Compound & Symmetry & Functional & Compression modulus [GPa] & observed \\
\hline
B3 beryllium telluride & - & AM05 & 58 & bulk modulus 66.8 GPa (zinc blende (B3), powder, 300 K) \\
Cs$_{2}$W$_{3}$O$_{9}$(TeO$_{3}$) & P6$_{3}$ & revPBE+D3, Reuss's bound, as under hydrostatic pressure & 39 & - \\